formula; symmetry; system; theory; result; experimental value
Mo₃NbSSe₇; P3m1, #156; (0001)-plane biaxial strain: -1.6%; rVV10; "density of states within about 0.4 eV of the Fermi energy 0.273 states/eV per atom; elastic strain energy 6.806 meV/atom; mean biaxial stress (tension positive) -3.284 GPa"; -
LaPd₂RhSi₃Y₂; Amm2, #38; -; r²SCAN; ΔH_f -0.9 eV per atom; -
Mn2Se3; R-3; -; GGA-PBEsol; calculated energy gap 0.0 eV; -
B₂InNSb₂; Cm, #8; -; r²SCAN; "ρ 5.767 g cm⁻³; average nearest-neighbour interatomic distance 2.016 angstrom; length of lattice vector a 12.02 angstrom; cell length b 2.841 angstrom; c-axis lattice parameter 6.754 angstrom; cell angle beta (conventional cell) 100.2 deg"; -
A15 SnTa₃; -; (110)-plane biaxial strain: -2%; r²SCAN; "density of states within about 0.2 eV of the Fermi energy 0.951 states/eV per atom; elastic strain energy 9.947 meV/atom; mean biaxial stress (tension positive) -4.770 GPa"; -
Cu4BeZnGe2Se6Te2; Pm; -1.6% biaxial strain in the (001) plane; r²SCAN; "elastic strain energy 5.006 meV/atom; mean biaxial stress (tension positive) -2.192 GPa"; -
Ag₆BiS₄SbSe₄; P1, #1; -; PET-MAD-S 1.6 (machine-learned potential); V/N 26 Å³/atom; -
CGa₂Ti₆; Fm-3m, #225; -; GGA-PBEsol; "density of states within about 0.2 eV of the Fermi energy 1.226 states/eV per atom; spin polarization around the Fermi energy -24.94 %; largest local magnetic moment (spin contribution) 0.183 μB"; -
potassium metaniobate (KNbO₃); P4mm, #99; (110)-plane biaxial strain: -1%; HSE; V/N 13 Å³/atom; unstrained KNbO3 (P4mm): volume 12.98 Å³/atom (diffraction)
AgK₅O₂Pd; P4/mmm, #123; uniaxially strained by +1% along [001]; MACE-MPA-0 (machine-learned potential); V/N 31 Å³/atom; -
PdPt₃Sn₈; Pm-3m, #221; -; TM; ΔH_f -0.5 eV per atom; -
C20H14F4O4; P-1; at 2 GPa; r2SCAN+D3(BJ); "length of lattice vector a 3.747 angstrom; cell length b 9.707 angstrom; c-axis lattice parameter 10.29 angstrom; ρ 1.782 g cm⁻³; average nearest-neighbour interatomic distance 1.173 angstrom; shortest C–X distance (X in the first shell) 1.075 angstrom"; -